Calculated properties

| Crystal | Space group | System | experiment | Functional | Remark | Result |
|---|---|---|---|---|---|---|
| Ni-Rh-Al compound NiRhAl | P3m1, #156 | - | - | MACE-MPA-0 (machine-learned potential) | - | bulk modulus B0 168 GPa |
| hexagonal NbB2 | - | - | - | PBEsol | - | bulk modulus B0 303 GPa |
| zinc-blende BP | F-43m | at 6 GPa | BP (cubic, F-43m) at ambient pressure: thermal conductivity = 500 W/(m K) (298 K) | PBEsol | - | direction-averaged lattice contribution to the thermal conductivity at 300 K 611.9 W m-1 K-1; mean phonon thermal conductivity κph at 300 K, excluding phonon-isotope scattering 698.5 W m-1 K-1 |
| zinc-blende AlAs | F-43m, #216 | - | band gap = 2.16 eV (298 K) | HSE06@PBE | - | theoretical band-gap energy 2.09 eV |
| half-Heusler NiScSb | - | - | band gap = 0.38 eV (Arrhenius fit of resistivity) | PBEsol+SOC | - | theoretical band-gap energy 0.23 eV |
| ordered GaP0.5As0.5 | R-3m, #166 | - | - | PET-OMat-S (machine-learned potential) | - | bulk modulus B0 77 GPa |
| Nb2W2C3 (niobium tungsten carbide) | I4/mmm, #139 | - | - | SevenNet-0 (machine-learned potential) | - | bulk modulus B0 322 GPa |
| Li-Ga compound Li3Ga2 | R-3m, #166 | - | volume = 15.30 Å³/atom (diffraction) | PBE | - | mean atomic volume 15.5 Å³/atom |
| fluorite-type Al2Pt | - | +2.4% biaxial (110) strain at constant perpendicular cell length | - | WC | - | N(E) within ~0.2 eV of EF 0.404 states/eV per atom; average band velocity magnitude at EF 9.727 10⁵ m/s |
| A7 Sb | - | uniaxial strain ε = +1% along [1-100] | unstrained Sb (amorphous): band gap = 0.1 eV | LDA (VWN) | - | theoretical band-gap energy 0.00 eV |
| rorisite (CaFCl) | P4/nmm, #129 | +3% biaxial (001) strain at constant perpendicular cell length | - | r2SCAN | doubtful | harmonic mean of the directional hole effective masses 6.649 m_e |
| TiNbC2 | P4/mmm | - | - | PBEsol | - | mean atomic volume 10.5 Å³/atom |
| CaZn2Sb2 | P-3m1 | - | volume = 25.50 Å³/atom (diffraction) | TPSS | - | mean atomic volume 25.3 Å³/atom |
| Li2CN2 | I4/mmm, #139 | - | - | rSCAN | - | harmonic mean of the directional hole effective masses 1.142 m_e |
| CdHgSSe | P3m1 | - | - | WC | - | wavenumber of the lowest-lying optical phonon at the Brillouin zone centre (negative if imaginary) 25.93 cm-1 |
| VAl2 | P6/mmm | - | - | r2SCAN | - | N(E) within ~0.2 eV of EF 0.905 states/eV per atom; average band velocity magnitude at EF 2.450 10⁵ m/s; polarization-averaged intraband plasma energy 3.679 eV; unscreened plasma energy in the basal plane 3.653 eV; Drude plasma energy ħω_p along the c axis 3.731 eV; directionally averaged resistivity–mean free path product 11.42 10⁻¹⁶ Ω m² |
| ordered In0.5Ga0.5N | R-3m, #166 | uniaxial strain ε = +1% along [0001] | - | PBEsol | - | cell length a 3.128 Å; c-axis lattice parameter 15.58 Å; density ρ 8.020 g/cm^3; mean NN distance 2.191 Å; minimum first-shell distance around In 2.297 Å; first-shell In bond distance (max.) 2.297 Å |
| MoTi2CN2 | P3m1, #156 | fixed Ti2HfCN2 cell | - | PBE | - | N(E) within ~0.2 eV of EF 0.520 states/eV per atom |
| AlGa2P2As | I-4m2, #119 | - | - | r2SCAN | - | heat of formation -0.56 eV per atom |
| ordered Sn0.375Si0.625 | P-43m, #215 | - | - | revPBE | - | effective mass of electrons 0.18 m_e |
| BeZnS2 | P63mc | - | - | PET-OMat-S (machine-learned potential) | - | wavenumber of the lowest-lying optical phonon at the Brillouin zone centre (negative if imaginary) 65.00 cm-1; direction-averaged lattice contribution to the thermal conductivity at 300 K 22.69 W m-1 K-1; lattice thermal conductivity κ⊥ (normal to c) at 300 K 24.97 W m-1 K-1; phonon thermal conductivity along the c-axis at 300 K 18.12 W m-1 K-1; mean phonon thermal conductivity κph at 300 K, excluding phonon-isotope scattering 24.16 W m-1 K-1 |
| ordered Ta0.5Nb0.5C | P-3m1, #164 | - | - | SevenNet-0 (machine-learned potential) | - | wavenumber of the lowest-lying optical phonon at the Brillouin zone centre (negative if imaginary) 57.84 cm-1 |
| Ta-Ti-Al compound TaTiAl6 | Cmmm, #65 | - | - | PET-OMAD-S (machine-learned potential) | - | bulk modulus B0 113 GPa |
| Ba4Se3O | Pm-3m, #221 | - | - | PBE | - | average high-frequency dielectric constant 5.177; direction-averaged n(0) 2.275; double refraction (ne − no) 0.000 |
| Nb2TaC3 (niobium tantalum carbide) | P-3m1, #164 | - | - | PET-OMAD-S (machine-learned potential) | - | mean atomic volume 11.0 Å³/atom |
| GaB2N2P | P3m1 | - | - | LAK | - | harmonic mean of the directional hole effective masses 0.360 m_e |
| FeSb (iron antimonide) | P6_3/mmc, #194 | - | - | PBE | not the ground state | N(E) within ~0.2 eV of EF 0.994 states/eV per atom; average band velocity magnitude at EF 2.874 10⁵ m/s; spin polarization around the Fermi energy -45.77 %; maximum atom-resolved spin moment 1.414 μ_B |
| ordered Mg0.75Zn0.25O | Pm-3m, #221 | - | - | PET-OMAD-S (machine-learned potential) | - | bulk modulus B0 173 GPa |
| zinc-blende AlP | - | - | smallest direct gap = 3.62 eV (zincblende, 298 K) | rev-vdW-DF2 | - | theoretical direct gap Eg,dir 3.148 eV |
| Be-Pd compound BePd2 | I4/mmm, #139 | - | - | PBEsol | - | heat of formation -0.52 eV per atom |
| Ru-Al compound Ru2Al3 | I4/mmm, #139 | - | - | MACE-MPA-0 (machine-learned potential) | - | heat of formation -0.70 eV per atom |
| Al3P2Sb | I-4m2 | - | - | PBEsol | - | wavenumber of the lowest-lying optical phonon at the Brillouin zone centre (negative if imaginary) 77.34 cm-1 |